Calculated properties

Experimentally, NbP (I41md) has a bulk modulus of 207 GPa (synchrotron XRD in a diamond anvil cell). With r2SCAN meta-GGA, we obtain for NbP (I41md) a bulk modulus B of 195 GPa. With PET-OMAD-S+D3(BJ) (machine-learned potential), we obtain for cubic cesium lead fluoride (Pm$\bar{3}$m) a bulk modulus B of 46 GPa. With PBE+D3(BJ), we obtain for BiSbTe3 (R3m) a bulk modulus B of 39 GPa. Calculations on FeCo$_2$S$_4$ (Fd$\bar{3}$m) with RPBE yield a bulk modulus B of 135 GPa. Calculations on Cd$_4$S$_2$SeTe (C2/m) with MACE-MPA-0 (machine-learned potential) yield a bulk modulus B of 53 GPa. Calculations on Ir$_3$Pd (Pm$\bar{3}$m) with DFT (PBEsol) yield a bulk modulus B of 337 GPa. With PBE+D3(BJ), we obtain for InGaTe2 (R3m) a bulk modulus B of 25 GPa. Calculations on SnGeSi2O8 (C2) with SevenNet-0 (machine-learned potential) yield a bulk modulus B of 18 GPa. With DFT (PBE), we obtain for Pb$_3$SeTe$_2$ (P$\bar{6}$m2) a bulk modulus B of 43 GPa. In experiments on Se (phase not stated), the bulk modulus is 9.1 GPa (measurement temperature between 1 and 300 K). Calculations on Se (selenium) (Pm$\bar{3}$m) with vdW-DF-cx yield a bulk modulus B of 74 GPa. Calculations on Zr$_3$Ti$_4$N$_7$ (R3m) with MACE-MPA-0 (machine-learned potential) yield a bulk modulus B of 256 GPa. Calculations on CdHgS$_2$ (R3m) with PET-OMat-S (machine-learned potential) yield a bulk modulus B of 51 GPa. With PET-OMat-S (machine-learned potential), we obtain for Sc$_4$Y$_3$N$_7$ (C2/m) a bulk modulus B of 169 GPa. With Stillinger-Weber (force field), we obtain for CdHg$_4$S$_5$ (I$\bar{4}$m2) a bulk modulus B of 67 GPa. With MACE-MPA-0 (machine-learned potential), we obtain for Cr$_3$TiSi$_4$ (R3) a bulk modulus B of 181 GPa. In experiments on LaB6 (Pm-3m), the bulk modulus is 164 GPa (CaB6 type). Calculations on LaB6 (Pm-3m) with r2SCAN+rVV10 yield a bulk modulus B of 182 GPa.